Computed values

Within MACE-MPA-0 (machine-learned potential), P4 Ru1 Sn4 (P1) is found to have a G_VRH of 30.64 GPa, a Hill-averaged Young's modulus of 81.45 GPa, a Poisson's ratio (Voigt–Reuss–Hill average) of 0.329, a polycrystalline longitudinal elastic wave velocity vl of 4.549 km s⁻¹, a shear sound speed (polycrystalline) of 2.297 km s⁻¹ and an elastic-constant Debye temperature TD of 272.7 K. MgZn5S3Se3 (P3m1) (+2.4% biaxial strain in the (0001) plane) was studied in HSE06, where its calculated lowest direct bandgap equals 2.743 eV. Within r²SCAN, CaAl2O4 (P21/m) (+1.6% biaxial strain in the (001) plane, other dimensions held) is found to have a total energy per atom referenced to zero strain of 7.184 meV per atom and a mean biaxial stress (tension positive) of 6.730 GPa. Within PET-OMat-S (machine-learned potential), Ca1 Ga1 Li1 Ni1 (R3m) is found to have a C44 of 17.96 GPa, a Poisson's ratio (Voigt–Reuss–Hill average) of 0.305, a polycrystalline longitudinal elastic wave velocity vl of 4.233 km s⁻¹, a shear sound speed (polycrystalline) of 2.244 km s⁻¹ and an elastic-constant Debye temperature TD of 279.7 K. Hf1 O8 Si2 Sn1 (Cmmm) was studied in HSE06+BSE, where its RI at 589 nm (incl. excitons) equals 2.003. K1 O3 P1 (R3m) was studied in PBEsol, where its elastic-constant Debye temperature TD equals 192.1 K. Within HSE06, Ga1 Ni2 Pd1 (P4/mmm) (remark: doubtful: it relaxed to a cell whose proportions differ from the given one's by over 8%) is found to have a ΔHf of -0.46 eV per atom. Within LDA, CdGa2O4 (P-42m) (-1.2% biaxial strain in the (001) plane) is found to have a calculated lowest direct bandgap of 1.401 eV. Experiment gives unstrained CdGa2O4 (Fd-3m) a band gap of 3.5 eV (powder, diffuse reflectance). Within r²SCAN, Hf5 Sc1 (P-62m) is found to have an atomic volume of 22.5 Å³/atom. Within HSE06, Ni1 Ru2 Sc3 (Cmmm) is found to have a mean density of states in a window of roughly ±0.2 eV centred on EF of 0.388 states/eV per atom. Sb1 Sc2 Se1 (R3m) was studied in HSE06, where its calculated VBM–CBM gap equals 0.00 eV. RuCu3Ni2 (P3m1) was studied in LAK, where its mean density of states in a window of roughly ±0.2 eV centred on EF equals 0.599 states/eV per atom, its spin polarisation near the Fermi level equals -34.00 % and its maximum spin magnetic moment on a single atom equals 1.116 μB.